First-principles data

## Ta<sub>4</sub>V<sub>4</sub>AlSn<sub>3</sub> (P2/m)
r2SCAN+D3(BJ) results
cell volume per atom: 16.6 Å³ per atom

## In<sub>2</sub>Te<sub>5</sub> (I4/m), (001) biaxial strain, ε = -3%
HSE12s results
cell volume per atom: 34.1 Å³ per atom
measured: unstrained In2Te5 (C2/c): volume = 35.19 Å³/atom (diffraction)

## MgZnO2 (P3m1), 1 + 1 superlattice
GGA-PBEsol results
cell volume per atom: 11.9 Å³ per atom

## Ga<sub>2</sub>Al<sub>2</sub>As<sub>3</sub>Sb (Fmm2)
r2SCAN meta-GGA results
a-axis lattice constant: 8.199 Å
cell parameter along the b axis: 8.202 Å
unit-cell edge length c: 11.57 Å
theoretical density: 4.611 g/cm^3
average distance from each atom to its closest neighbor: 2.482 Å

## TaNbAsSb (Pc)
r2SCAN meta-GGA results
remark: without LO-TO splitting
maximum zone-center phonon frequency (no LO-TO splitting): 283 cm-1

## ZnIn<sub>2</sub>GeN<sub>4</sub> (I-42m)
SevenNet-l3i5 (machine-learned potential) results
cell volume per atom: 13.8 Å³ per atom

## SbSO (I4/mmm)
r2SCAN meta-GGA results
N(E) within ~0.2 eV of E<sub>F</sub>: 0.060 states/eV per atom

## AlGaN<sub>2</sub> (Cm)
r2SCAN meta-GGA results
v<sub>L</sub> (polycrystal): 8.779 km s⁻¹
speed of sound (shear waves, polycrystal): 5.050 km s⁻¹
Debye temperature derived from elastic moduli: 752.9 K

## Ga<sub>9</sub>NAs<sub>8</sub> (P31m)
r2SCAN+rVV10 results
cell volume per atom: 21.0 Å³ per atom

## LaRuP (P6<sub>3</sub>/mmc)
SevenNet-0 (machine-learned potential) results
remark: without LO-TO splitting
maximum zone-center phonon frequency (no LO-TO splitting): 259 cm-1

## Nb<sub>2</sub>WRuC<sub>4</sub> (P3m1)
PET-OMat-S (machine-learned potential) results
remark: without LO-TO splitting
maximum zone-center phonon frequency (no LO-TO splitting): 712 cm-1

## SiC (C2/m), uniaxially strained by -3.6% along [100]
OFR2 results
cell volume per atom: 10.6 Å³ per atom
measured: unstrained SiC (24-layer polytype, R3m): volume = 10.37 Å³/atom (diffraction)

## AuAlS<sub>2</sub> (R-3m), (0001) biaxial strain, ε = +1%
PET-MAD-S 1.6 (machine-learned potential) results
cell volume per atom: 19.8 Å³ per atom

## Ca2SrHf2O7 (I4/mmm)
PET-MAD-S 1.6 (machine-learned potential) results
minimum optical phonon frequency ω<sub>min</sub> at the Γ point (imaginary modes negative): -98.00 cm-1

## InGa<sub>3</sub>PSb<sub>3</sub> (Pmm2)
r2SCANh results
calculated E<sub>g</sub> (direct): 0.632 eV

## cubic Ca<sub>2</sub>Sn
DFT-LDA results
cell volume per atom: 33.3 Å³ per atom

## SrInB2O6 (R-3)
GGA-PBEsol results
minimum optical phonon frequency ω<sub>min</sub> at the Γ point (imaginary modes negative): 110.7 cm-1

## AuPbAsO<sub>4</sub> (P-1)
r2SCAN meta-GGA results
ε<sub>s</sub>: 12.8

## KRbCu<sub>2</sub>ZrTe<sub>4</sub> (P2)
SG4 results
cell volume per atom: 30.0 Å³ per atom

## NaAuZn2Sn (I4mm), on the lattice of SrAuZn2Sn
HISS results
remark: without LO-TO splitting
maximum zone-center phonon frequency (no LO-TO splitting): 161 cm-1

## CaGeTe2 (R-3m)
GGA-PBEsol results
m<sub>h</sub>* (harmonic average over directions): 0.784 m0
modulus of rigidity (Hill average): 29.73 GPa
E<sub>VRH</sub>: 73.70 GPa
elastic tensor component C<sub>11</sub>: 82.87 GPa
elastic tensor component C<sub>12</sub>: 20.22 GPa

## WMoIrCo (Pmmm)
HISS results
cell volume per atom: 13.6 Å³ per atom

## RbAu<sub>3</sub>Te<sub>2</sub> (P-3m1)
PET-OMat-S (machine-learned potential) results
incompressibility: 6 GPa

## HfTi<sub>3</sub>N<sub>4</sub> (Pmmm)
r2SCAN meta-GGA results
room-temperature resistivity: 24.8 micro-ohm cm